Calculated properties

DFT-PBE gives bcc Fe [Im3̄m] (under biaxial strain of +3% in the (001) plane) a density of 7.947 g/cm³, a mean distance to the nearest neighbour of 2.477 Å, a shortest distance from Fe to its first shell of neighbours of 2.477 Å, a longest distance from Fe to its first shell of neighbours of 2.477 Å and a strain normal to the (001) plane of -2.803 %. In experiments on unstrained Fe (α, bcc, Im-3m), the density is 7.87 g/cm³ (298 K).

r2SCAN+D3(BJ) predicts that GaB₃N₃As [Pmm2] has an energy of formation of -0.25 eV/atom.

DFT-PBE predicts that orthorhombic PtSi [Pnma] has a volume of 15.4 Å³/atom. In the lab, it shows a volume of 14.95 Å³/atom (diffraction).

GFN1-xTB (tight binding) predicts that NbW2MoS8 [Pmm2] (+3% biaxial strain in the (010) plane) has a density of states within about 0.4 eV of the Fermi level of 0.345 states/eV per atom, an energy relative to the unstrained cell of 18.43 meV/atom and a mean in-plane stress, positive in tension of 5.334 GPa.